Calculated properties

We ran DFT-HSE06 on MgP₂ in Pna2₁ and found that its calculated minimum direct band gap is 2.369 eV.

When La₂Rh₄ZnIn₅ in Cmmm is calculated with DFT-HSE06 (remark: doubtful: the cell and its end members may not have kept one structure), the excess enthalpy over a mechanical mixture of P6/mmm LaRh₂Zn₃ and P6/mmm LaRh₂In₃ is 0.862 meV atom⁻¹.

When Mg₂ZrN₂ in P3̄m1 is calculated with DFT-PBEsol, the B0 is 116 GPa.

When HP1-silicon disulfide is calculated with DFT (LDA), the lowest zone-center optical phonon frequency (negative if imaginary) is 79.45 1/cm.

We ran DFT-PBEsol on Al₃PAs₂ in I4̄m2 (remark: without LO-TO splitting) and found that its top zone-centre optical mode is 424 1/cm.

When SrPd2SiAs in I4mm is calculated with PET-OMAD-S (machine-learned potential), the volume is 18.6 Å³ per atom.

We ran DFT-PBEsol on MoSiGe in P3₂12 (+1.5% biaxial strain in the (0001) plane) and found that its lowest zone-center optical phonon frequency (negative if imaginary) is 145.4 1/cm.

When NaCuSe in P6̄m2 is calculated with DFT-PBEsol, the electronic density of states near the Fermi level (within about 0.2 eV) is 0.041 states/eV per atom, the modulus of rigidity (Hill average) is 19.89 GPa, the Hill Young's modulus EH is 51.94 GPa, the C11 is 127.7 GPa, the C12 is 64.29 GPa and the C13 is 10.85 GPa.

As measured, TiN (Fm-3m) has a bulk modulus of 292 GPa. We ran DFT (LDA) on δ-titanium nitride and found that its B0 is 321 GPa.

We ran DFT-HSE06 on Cs₂TeBr₄I₂ in I4/mmm and found that its CBM effective mass is 0.42 m₀.

When In₄NPAs₂ in P3m1 is calculated with DFT-HSE06 (remark: without LO-TO splitting), the top zone-centre optical mode is 512 1/cm.

In the lab, unstrained LiF (NaCl structure, Fm-3m) shows a band gap of 13.6 eV. When LiF in Fm-3m (-0.8% biaxial strain in the (110) plane) is calculated with DFT (LDA), the calculated E_gap is 9.36 eV.

Experimentally, unstrained Si (4-layer polytype, P63/mmc) has a band gap of 1.2 eV (optical transmission). We ran B3LYP on lonsdaleite silicon (+3% biaxial strain in the (10-10) plane, other dimensions held) and found that its calculated E_gap is 1.49 eV.

When Nb₃MoCo₂ in Fmm2 is calculated with DFT-HSE06, the calculated E_gap is 0.00 eV.

We ran DFT-HSE06 on RbPbH₂ in C2 (remark: without LO-TO splitting) and found that its top zone-centre optical mode is 1410 1/cm.

When TiPd₅P in P4/mmm is calculated with PET-OMat-S (machine-learned potential), the volume is 15.2 Å³ per atom.